Formula	Space group	System	Functional	Remark	Result	experiment
Ta2RuCu	P4mm	-	PBEsol	without LO-TO splitting	maximum zone-center phonon frequency (no LO-TO splitting) 215 1/cm	-
rock-salt YAs	Fm-3m	-4.5% biaxial strain in the (001) plane	PBE	-	electronic density of states near the Fermi level (within about 0.2 eV) 0.119 states/eV per atom; Drude plasma energy ħω_p averaged over directions 2.865 eV; ħω_p,c 2.734 eV; direction-averaged resistivity scaling figure of merit (ρ_0λ) 46.63 10⁻¹⁶ Ω m²; bulk resistivity × MFP, basal plane 44.37 10⁻¹⁶ Ω m²; ρλ along the c-axis 51.92 10⁻¹⁶ Ω m²	-
breithauptite (NiSb)	P63/mmc	-	PBE	-	electronic density of states near the Fermi level (within about 0.2 eV) 0.502 states/eV per atom	-
Mg2La	Fd-3m	-	SCAN	-	volume per atom 28 Å3/atom	volume = 28.27 Å³/atom (diffraction)
AlTa	Pm-3m	-	PBEsol	-	volume per atom 16 Å3/atom	-
Ti2MoHfN4	P4mm	-	PBEsol	-	lowest optical phonon frequency at Γ (imaginary shown as negative) 87.64 1/cm	-
cubic SrF2	Fm-3m	under 5 GPa	GW (G0W0 from PBE)	-	calculated E_g 10.5 eV	-
AlTi2N MAX phase	-	+2.4% isotropic strain within the (0001) plane	PBEsol	-	a 3.036 Å; unit-cell parameter c 13.34 Å; mass density 4.266 g/cm³; mean nearest-neighbour distance 2.267 Å; shortest Al nearest-neighbour distance 2.821 Å; longest center-to-vertex distance in the Al coordination polyhedron 3.036 Å	unstrained AlTi2N (H phase, P63/mmc): density = 4.3 g/cm³ (from X-ray lattice parameters); unstrained AlTi2N (P63/mmc): a = 2.999, c = 13.65 Å
ordered Ta0.5Nb0.5Ag	P4/mmm	-	rev-vdW-DF2	-	mean magnitude of the group velocity on the Fermi surface 4.836 10⁵ m/s	-
graphite (C)	P63/mmc	+1% biaxial strain in the (0001) plane	rev-vdW-DF2	-	bulk modulus 146 GPa	unstrained C (graphite, AB stacked, P63/mmc): bulk modulus = 35.8 GPa (derived from measured elastic constants)
NbZr2CN2	I4mm	-	r²SCAN	-	ρλ along the c-axis 23.54 10⁻¹⁶ Ω m²	-
Ni3Si	Pm-3m	under uniaxial strain of -2.4% in the [110] direction	PBEsol	-	mean magnitude of the group velocity on the Fermi surface 1.731 10⁵ m/s; Drude plasma energy ħω_p averaged over directions 1.843 eV; direction-averaged resistivity scaling figure of merit (ρ_0λ) 25.23 10⁻¹⁶ Ω m²; strain energy E_s 6.636 meV atom⁻¹; uniaxial stress (tension positive) -8.943 GPa	-
Cd3ZnLi4As4	P-43m	-	r2SCANh	doubtful: it includes the strain energy of another functional's geometry	excess enthalpy over a mechanical mixture of F-43m LiZnAs and F-43m LiCdAs 6.024 meV atom⁻¹	-
KCl	-	-	WC	-	volume per atom 31 Å3/atom	volume = 30.94 Å³/atom (diffraction)
Ba3PbSe4	Pm-3m	-	HSE06	doubtful: it includes the strain energy of another functional's geometry	excess enthalpy over a mechanical mixture of Fm-3m BaSe and Fm-3m PbSe 32.90 meV atom⁻¹	-
GaF3	R-3c	-	LDA	-	volume per atom 11 Å3/atom	volume = 11.77 Å³/atom (293 K, diffraction)
O3-NaScO2	R-3m	at 8 GPa	WC	-	volume per atom 11 Å3/atom	NaScO2 (R-3m) at ambient pressure: volume = 11.77 Å³/atom (diffraction)
CsCl-type RuZr	-	-	PBE	-	electronic density of states near the Fermi level (within about 0.2 eV) 0.320 states/eV per atom; mean magnitude of the group velocity on the Fermi surface 6.548 10⁵ m/s	-
α-Tl	-	under 1 GPa	PBEsol	-	bulk modulus 42 GPa	Tl (hcp, P63/mmc) at ambient pressure: bulk modulus = 35.92 GPa
In2MgGeN4	I-4	-	PET-OMAD-S (machine-learned potential)	without LO-TO splitting	maximum zone-center phonon frequency (no LO-TO splitting) 668 1/cm	-
Al2PN	P-4m2	-	LDA	-	longitudinal sound speed in the polycrystalline material 8.625 km s⁻¹; aggregate shear-wave velocity V_S 4.634 km s⁻¹; elastic-constant Debye temperature T_D 631.8 K	-
cubic BAs	F-43m	-1.5% isotropic strain within the (001) plane	PBEsol	-	mean phonon thermal conductivity κ_ph at a temperature of 300 K 1213 W/m·K; basal-plane (⊥ c) lattice thermal conductivity at T = 300 K 1201 W/m·K; κ_L along the c axis at 300 K 1237 W/m·K; mean phonon thermal conductivity κ_ph at 300 K, excluding phonon-isotope scattering 1384 W/m·K	BAs (zincblende, F-43m): thermal conductivity = 1000 W/(m K) (single crystal, grown by CVT with NH4I); unstrained BAs (F-43m): thermal conductivity = 1500 W/(m K) (295 K, nanosecond TDTR); unstrained BAs (zincblende, F-43m): thermal conductivity = 1300 W/(m K) (single crystal, 298 K)
Pt2Al3	P-3m1	-	LDA	-	electronic density of states near the Fermi level (within about 0.2 eV) 0.172 states/eV per atom	-
AlZrCSi	P4/mmm	-	PBEsol	-	E_f 0.2 eV/atom	-